PBEsol predicts that niobium(V) oxide [Pmm2] has a volume of 12.3 Å³ per atom. When Nb2O5 (C2/c) is measured, the volume is 11.91 Å³/atom (diffraction).
PBE predicts that LiAgCl₂ [P4/mmm] has a shear modulus (Hill average) of 11.25 GPa, a Young's modulus (Hill average) of 30.60 GPa, an elastic constant C11 of 51.85 GPa, an elastic constant C12 of 29.20 GPa and an elastic constant C13 of 28.62 GPa.
PBE predicts that ScPd₃ [Pm3̄m] (with the lattice vectors of ScAl₃) has a density of states within about 0.2 eV of the Fermi level of 0.638 states/eV per atom and a mean Fermi velocity of 3.673 10⁵ m/s.
PBEsol predicts that B1 lanthanum monoselenide has a bulk modulus of 78 GPa. In experiments on it, the bulk modulus is 74 GPa.
SevenNet-l3i5 (machine-learned potential) predicts that ordered TiS₀.₂SeTe₀.₈ [P3m1] (remark: doubtful: it includes the strain energy of another functional's geometry) has a formation energy of -0.97 eV per atom.
PET-MAD-S 1.6 (machine-learned potential) predicts that SnWO5 [I4mm] (remark: without LO-TO splitting) has a highest zone-center phonon of 1033 cm⁻¹.
PBEsol predicts that NaCl-type lithium hydride ([110], [001] shear strain component = +3.6%) has a computed band gap of 2.72 eV.
LDA gives NaCu2 [Fd-3m] a volume of 14.3 Å³ per atom.
MACE-MPA-0+D3(BJ) (machine-learned potential) gives InGaSb2 [P3m1] a volume of 31.7 Å³ per atom.
r²SCAN+D3(BJ) predicts that ordered GaTe₀.₂₅Se₀.₅S₀.₂₅ [P3m1] (remark: without LO-TO splitting) has a highest zone-center phonon of 320 cm⁻¹.
PBE gives ordered Si₀.₅Sn₀.₅ [Imm2] (-1.2% equibiaxial strain in (001)) a volume of 27.4 Å³ per atom.
PBEsol gives 2H-silver a density of states within about 0.2 eV of the Fermi level of 0.297 states/eV per atom, a Drude plasma energy (mean over directions) of 8.980 eV, a Drude plasma energy (in the basal plane) of 8.970 eV, a Drude plasma energy (along c) of 9.000 eV, a resistivity times mean free path, ρλ (mean over directions) of 8.590 10⁻¹⁶ Ω m² and a resistivity times mean free path, ρλ (in the basal plane) of 8.431 10⁻¹⁶ Ω m². Experimentally, Ag (Fm-3m) has a plasma energy of 9.02 eV (Drude fit to optical data), a plasma energy of 9.17 eV (Drude fit to measured dielectric function) and a plasma energy of 9.2 eV (Drude plasma energy).